DFT results

We ran DFT-PBE on a (100)-oriented t-hafnium oxide surface (7.2 Å film) and found that its valence band maximum below the vacuum level is 5.91 eV.

When ordered Mg₀.₅Zn₀.₅Sn₀.₅Si₀.₅O₃ [#146] is calculated with HSE06@PBE, the theoretical energy band gap is 4.70 eV.

We ran DFT (LDA) on a (112̄0)-oriented ordered MgS₀.₂₅Se₀.₇₅ surface [#160] (8.2 Å film) and found that its average nearest-neighbor distance is 2.450 Å, its film thickness measured between the outermost atomic centers is 6.609 Å and its closest atom–atom distance is 2.346 Å.

When Mg₃Sc [#221] is calculated with DFT-PBEsol, the density of states within about 0.4 eV of the Fermi energy is 0.871 states/eV per atom.

We ran PBE+D3(BJ) on a (100)-oriented ordered InP₀.₄As₀.₄Sb₀.₂ surface [#44] (6.6 Å film) and found that its valence band maximum below the vacuum level is 4.87 eV.

We ran revPBE on a (112̄0)-oriented ordered PbS₀.₅Se₀.₅ surface [#166] (4.2 Å film) and found that its valence band maximum below the vacuum level is 4.68 eV.

We ran DFT (LDA) on a (100)-oriented ordered AlP₀.₈As₀.₂ surface [#82] (17.6 Å film) (remark: doubtful: it includes the strain energy of another functional's geometry) and found that its specific surface energy is 1.69 J m-2.

As measured, undoped C (diamond, Fd-3m) has a band gap of 5.47 eV. When a substitutional P atom (P_C) in C (carbon) [#227] (1 in 32) is calculated with AM05, the theoretical widest DOS gap near the Fermi level EF is 3.626 eV and the theoretical gap between the highest occupied and lowest unoccupied levels is 0.000 eV.

When a neutral vacant N site (Va_N) in hexagonal nickel nitride (24-atom cell, Ni-rich) is calculated with MACE-MPA-0 (machine-learned potential), the formation enthalpy is 0.24 eV.

When ordered Sn₀.₅Si₀.₅C [#160] is calculated with HSE06@PBE, the theoretical energy band gap is 1.73 eV.

When the (110) surface of gamma-CuBr [F-43m] (3.9 Å film) is calculated with revPBE+U, the electron affinity χ is 2.88 eV.

When Cu (copper) is calculated with WC, the density of states within about 0.2 eV of the Fermi energy is 0.292 states/eV per atom and the average vF is 10.98 10⁵ m/s.

When a two-dimensional structure of ordered GaSe₀.₅S₀.₅ is calculated with DFT (LDA), the electron affinity χ is 4.18 eV.

When Ge3As4 [P-43m] is calculated with DFT-PBE, the ΔHf is 0.00 eV atom⁻¹.

We ran DFT-PBEsol on P incorporated on the O sublattice (P_O) (site 4 of 4) in ordered YTa₀.₅Nb₀.₅O₄ [#5] (1 in 16) and found that its substitution energy E_sub is 7.46 eV.

When Cu incorporated on the Cd sublattice (Cu_Cd) in CdHg₂S₃ [#156] (1 in 4) is calculated with DFT-PBEsol (remark: doubtful: the moment doesn't fit the electron count, so bands are partly filled on this k-mesh), the total magnetic moment per cell is 0.500 μ_B and the highest spin moment of any atom is 0.134 μ_B.

When a (001)-oriented scheelite hafnium germanate surface (7.8 Å film) is calculated with DFT-PBE, the electron affinity χ is 4.07 eV.

In the lab, Mo (Im-3m) shows a mean surface energy of 2.6 J/m². We ran revPBE on a (110)-oriented surface of Mo (molybdenum) (8.8 Å film) (remark: doubtful: it includes the strain energy of another functional's geometry) and found that its specific surface energy is 2.71 J m-2.

When the (10-10) surface of NiAs-type VP [P63/mmc] (8.0 Å film) is calculated with PW91, the theoretical energy band gap is 0.00 eV.

We ran WC on the (100) surface of CuSeS [Pca21] (6.0 Å film) and found that its density of states within about 0.2 eV of the Fermi energy is 0.892 states/eV per atom.

We ran PET-OMat-S+D3(BJ) (machine-learned potential) on ordered In₀.₅Ga₀.₅S₀.₅Te₀.₂₅Se₀.₂₅ [#157] and found that its V/N is 26.7 Å³ per atom.

When a (112̄0)-oriented SrHfCO surface [#160] (5.2 Å film) is calculated with MACE-MPA-0 (machine-learned potential), the specific surface energy is 1.31 J m-2.

We ran DFT-HSE06 on Ni incorporated on the Li sublattice (Ni_Li) (site 3 of 3) in Li₄H₈O₄Br₃Cl [#6] (25% Ni) and found that its theoretical widest DOS gap near the Fermi level EF is 1.589 eV, its theoretical gap between the highest occupied and lowest unoccupied levels is 1.589 eV, its total magnetic moment per cell is 1 μ_B and its highest spin moment of any atom is 0.939 μ_B.

We ran vdW-DF-cx on the (001) surface of CrGeTe2 [Pnnm] (8.2 Å film) (remark: doubtful: it includes the strain energy of another functional's geometry) and found that its specific surface energy is 0.63 J m-2.